{"formula": "tetragonal Hf2Au", "sg": "I4/mmm, #139", "xc": "DFT-PBE", "lowest optical phonon at the zone centre (negative if imaginary) [cm⁻¹]": 87.78}
{"formula": "orthorhombic TiV2NbO8", "sg": "Cmmm, #65", "xc": "MACE-MPA-0 (machine-learned potential)", "lowest optical phonon at the zone centre (negative if imaginary) [cm⁻¹]": -353.4}
{"formula": "hexagonal GaBNAs", "sg": "P-6m2, #187", "case": "+2% strain along [11-20], no Poisson relaxation", "xc": "DFT (LDA)", "lowest optical phonon at the zone centre (negative if imaginary) [cm⁻¹]": 33.71}
{"formula": "cubic strontium titanium oxide", "sg": "Pm-3m, #221", "expt.": "electronic permittivity = 5.1 (cubic perovskite, single crystal, ellipsometry)", "xc": "DFT-PBE", "lowest optical phonon at the zone centre (negative if imaginary) [cm⁻¹]": -134.8, "mean electronic relative permittivity": 6.355}
{"formula": "Sr2HfTaO6", "sg": "P4/mmm", "xc": "DFT-PBE", "lowest optical phonon at the zone centre (negative if imaginary) [cm⁻¹]": -123.7}
{"formula": "tetragonal HfWO4", "sg": "P4/mmm, #123", "xc": "DFT-PBE", "lowest optical phonon at the zone centre (negative if imaginary) [cm⁻¹]": 50.71}
{"formula": "rhombohedral HgZnSSe", "sg": "R3m, #160", "case": "4 GPa", "xc": "DFT-PBE", "lowest optical phonon at the zone centre (negative if imaginary) [cm⁻¹]": 22.02}
{"formula": "cooperite (platinum monosulfide)", "xc": "DFT (LDA)", "lowest optical phonon at the zone centre (negative if imaginary) [cm⁻¹]": 108.5}
{"formula": "MgZnO2", "sg": "R3m", "case": "+1% biaxial strain in the (0001) plane", "xc": "DFT-PBE", "lowest optical phonon at the zone centre (negative if imaginary) [cm⁻¹]": 120.5, "mean electronic relative permittivity": 3.864}
{"formula": "L12 AuPd3", "xc": "DFT-PBEsol", "lowest optical phonon at the zone centre (negative if imaginary) [cm⁻¹]": 129.1}
{"formula": "cubic thorium hexaboride", "sg": "Pm-3m, #221", "case": "(001) in-plane biaxial strain of -0.8%", "xc": "DFT-PBEsol", "lowest optical phonon at the zone centre (negative if imaginary) [cm⁻¹]": 186.0}
{"formula": "rhombohedral LaYSc2O6", "sg": "R32, #155", "xc": "SevenNet-0 (machine-learned potential)", "lowest optical phonon at the zone centre (negative if imaginary) [cm⁻¹]": -153.2}
{"formula": "trigonal IrNi3Cu2Al4", "sg": "P3m1, #156", "xc": "PET-OMat-S (machine-learned potential)", "lowest optical phonon at the zone centre (negative if imaginary) [cm⁻¹]": 72.97}
{"formula": "tetragonal MnPt6Ni5", "sg": "P4/mmm, #123", "xc": "PET-OMat-S (machine-learned potential)", "lowest optical phonon at the zone centre (negative if imaginary) [cm⁻¹]": 37.85}
{"formula": "HfBiCl", "case": "two-dimensional (2D) nanosheet, +3% equibiaxial in-plane strain", "xc": "PET-OMat-S (machine-learned potential)", "lowest optical phonon at the zone centre (negative if imaginary) [cm⁻¹]": 13.52}
{"formula": "tetragonal Sr2CdInBi4", "sg": "I-4m2, #119", "xc": "PET-OMAD-S (machine-learned potential)", "lowest optical phonon at the zone centre (negative if imaginary) [cm⁻¹]": 30.20}
{"formula": "tetragonal zirconium oxide", "sg": "P42/nmc, #137", "case": "2.5 GPa", "xc": "PET-OMat-S+D3(BJ) (machine-learned potential)", "lowest optical phonon at the zone centre (negative if imaginary) [cm⁻¹]": 123.8}
{"formula": "rhombohedral Hg2Zn5S6Se", "sg": "R3m, #160", "xc": "SevenNet-l3i5 (machine-learned potential)", "lowest optical phonon at the zone centre (negative if imaginary) [cm⁻¹]": 19.29}
{"formula": "monoclinic SnGeO4", "sg": "P2/c, #13", "xc": "DFT-PBEsol", "lowest optical phonon at the zone centre (negative if imaginary) [cm⁻¹]": 146.5, "mean electronic relative permittivity": 4.751, "long-wavelength refractive index (mean over directions)": 2.180}
{"formula": "hafnium trisulfide", "case": "two-dimensional (2D) nanosheet", "xc": "DFT-PBEsol", "lowest optical phonon at the zone centre (negative if imaginary) [cm⁻¹]": 63.36}
{"formula": "tetragonal PdCoSi2", "sg": "P4mm, #99", "xc": "SevenNet-0 (machine-learned potential)", "remark": "doubtful: it relaxed to a cell whose proportions differ from the given one's by over 8%", "lowest optical phonon at the zone centre (negative if imaginary) [cm⁻¹]": 32.22}
{"formula": "hexagonal WMoTe4", "sg": "P-6m2, #187", "case": "+1.5% equibiaxial strain in (0001), other strain components zero", "xc": "rev-vdW-DF2", "lowest optical phonon at the zone centre (negative if imaginary) [cm⁻¹]": 22.99}
{"formula": "triclinic ScAl5WO12", "sg": "P1, #1", "xc": "SevenNet-l3i5 (machine-learned potential)", "lowest optical phonon at the zone centre (negative if imaginary) [cm⁻¹]": 148.4}
{"formula": "rhombohedral Fe4PbSi3", "sg": "R3, #146", "xc": "MACE-MPA-0 (machine-learned potential)", "lowest optical phonon at the zone centre (negative if imaginary) [cm⁻¹]": 105.6}